As measured, NaSmP2S6 (P21/c) has a volume of 21.80 Å³/atom (diffraction). At the vdW-DF2 level, NaSmP2S6 in P21/c shows a volume per atom of 24 Å3/atom. In the lab, GaNb4S8 (F-43m) shows a band gap of 0.13 eV (cubic lacunar spinel, single crystal, 300 K, infrared reflectivity). According to revPBE+D3, lacunar spinel GaNb4S8 has a computed energy band gap of 0.0 eV. Measurements on Mn3Sn (P63/mmc) find a C13 of 18.1 GPa (hexagonal kagome, antiferromagnetic, single crystal, 300 K, resonant ultrasound spectroscopy). At the HSEsol level, Mn3Sn in P63/mmc shows a shear modulus (isotropic average) of 41.2 GPa, an effective isotropic Young modulus Y of 104 GPa, a Poisson's ratio of a randomly oriented polycrystal of 0.256, a second-order elastic constant C11 of 123 GPa, a second-order elastic constant C12 of 37.9 GPa and a second-order elastic constant C13 of 47.5 GPa. Experiment gives ErVO4 (I41/amd) a bulk modulus of 134 GPa (single crystal, single-crystal XRD in helium). According to r²SCAN+D4, zircon-type ErVO4 has a compression modulus of 153 GPa. According to DFT (r2SCAN), monoclinic TiCl4 in P21/c, No. 14 has a formation energy from the elements of -1.8 eV per atom. At the B3LYP level, Heusler Ni2VSn shows a local spin moment on V of 2.02 μ_B. Measurements on CsCl (Pm-3m) find a bulk modulus of 17.12 GPa (CsCl structure, Murnaghan fit to 45 kbar, piston displacement compression). According to vdW-DF-cx, α-CsCl in Pm-3m, No. 221 has a compression modulus of 18 GPa. According to DFT (PBE), C14 ScFe2 in P63/mmc, No. 194 has a local spin moment on Sc of 0.38 μ_B and a local spin moment on Fe of 1.70 μ_B.